First-principles data

Formula & Symmetry & Case & Theory & Remark & Result & lab value \\
\hline
cubic KSrMgIn & F-43m, #216 & - & PET-OMat-S (machine-learned potential) & - & C11 16.35 GPa; C12 16.96 GPa; C44 14.93 GPa & - \\
tetragonal Sc2GaN3 & I4/mmm, #139 & - & GLLB-SC & - & computed band-gap energy 1.93 eV & - \\
tetragonal zircon BiVO4 & I41/amd & - & PBEsol & without LO-TO splitting & ω_max(Γ) 862 cm⁻¹ & highest zone-centre phonon = 858 cm⁻¹ (Raman) \\
Sc2MoZn & P4/mmm & - & MACE-MPA-0 (machine-learned potential) & - & Hill-averaged shear modulus G_H 16.95 GPa; E_VRH 47.21 GPa; C11 83.54 GPa; C12 76.90 GPa; C13 63.26 GPa; C33 87.06 GPa & - \\
rhombohedral Cd2HfSnO6 & R3, #146 & - & PBEsol & without LO-TO splitting & ω_max(Γ) 726 cm⁻¹ & - \\
LiN3 & C2/m & - & AFQMC & - & cohesive energy 4.090 eV/atom & - \\
tetragonal BaLaZr2O5 & P4/mmm, #123 & - & r2SCAN & - & density of states within about 0.2 eV of the Fermi energy 0.203 states/eV per atom & - \\
Al4PAsSb2 & R3m & - & SCAN0 & - & cell volume per atom 24.9 A^3/atom & - \\
Hf3W3Ge2Si & P-62m & - & MACE-MPA-0 (machine-learned potential) & - & minimum optical phonon frequency ω_min at the Γ point (imaginary modes negative) 78.87 cm⁻¹ & - \\
orthorhombic NbW3 & Immm, #71 & - & r2SCAN+SOC & - & computed band-gap energy 0.00 eV & - \\
rhombohedral ScInSe2 & R-3m, #166 & - & r2SCAN+SOC & - & computed band-gap energy 0.34 eV & - \\
antiperovskite Sr3NSb & Pm-3m & -3% biaxial strain in the (001) plane & r2SCAN & - & cell volume per atom 26.7 A^3/atom & - \\